Formula & Space group & experimental value & Theory & Volume [Å³/atom] \\
\hline
orthorhombic Ta4Ni2Pt3 & Imm2 & - & r²SCAN & 15.2 \\
rhombohedral Sr2Cd(PO4)2 & R3 & - & r²SCAN & 12.3 \\
Na3ScF6 & P21/c & volume 13.20 Å³/atom (diffraction) & r²SCAN & 12.8 \\
orthorhombic Pr2SeS2 & Pnma & - & HSE06+D3 & 24.1 \\
rhombohedral KTiTe2 & R-3m & - & r2SCAN+rVV10 & 29.7 \\
hexagonal BiPO4 & P3_121 & volume 15.08 Å³/atom (diffraction) & r²SCAN & 15.3 \\
tetragonal Ni4Zn3Si2 & P4/mmm & - & r²SCAN & 12.0 \\
cubic BeO & F-43m & BeO (P63mc): volume 6.90 Å³/atom (diffraction) & r²SCAN & 6.9 \\
rhombohedral NdGaO3 & R-3c & NdGaO3 (Pnma): volume 11.44 Å³/atom (diffraction) & r²SCAN & 11.5 \\
orthorhombic ordered Ga0.5Al1.5O3 & Imm2 & - & HSE06 & 9.5 \\
tetragonal Zr2CN & P4/nmm & - & r²SCAN & 12.6 \\
cubic LiAgSe & F-43m & - & r²SCAN & 20.1 \\
monoclinic YAlB2O6 & C2/c & - & r²SCAN & 8.6 \\
orthorhombic ordered Cs0.75Li0.25Si & Pnma & - & r²SCAN & 34.3 \\
orthorhombic La17ScZn17GeSi18 & Pmm2 & - & r²SCAN & 22.3 \\
rhombohedral LiAl2SbO6 & R3 & - & r²SCAN & 9.4 \\
Ag2Cd2Be2AlBS8 & P-4 & - & r2SCAN+rVV10 & 18.6 \\
tetragonal Li4Mg2GeSe2 & I-4m2 & - & r2SCANh & 19.5 \\
hexagonal Cu2Ta3S6 & P6_3/mmc & - & r²SCAN & 17.3 \\
Ba9Zn8C48 & P-6m2 & - & r2SCAN+rVV10 & 15.1 \\
hexagonal RbLaO(CO3) & P-6m2 & - & r²SCAN & 16.3 \\
cubic Na6WO4(O2)2 & Fd-3m & - & r²SCAN & 17.0 \\
monoclinic NiScO3 & P2_1/c & - & r²SCAN & 9.5 \\
tetragonal Tm3MgPt12 & P4/mmm & - & r²SCAN & 16.3 \\
orthorhombic AgNb2O6 & Pbcn & - & r²SCAN & 12.4 \\
tetragonal Y3PON4 & I4/mcm & - & r²SCAN & 11.9 \\
monoclinic Ba7Pt5 & C2/m & - & r²SCAN & 35.5 \\
cubic PdGe2 & Fm-3m & - & r²SCAN & 18.1 \\
triclinic Hf2Ta4Rh7Sb7 & P1 & - & r²SCAN & 20.6 \\
Hf5Si3N & P63/mcm & - & PBEsol & 15.9 \\
orthorhombic BaSm2O4 & Pnma & - & HSE06 & 16.5 \\
tetragonal Ni2RhSi6 & I4/mmm & - & r²SCAN & 13.6 \\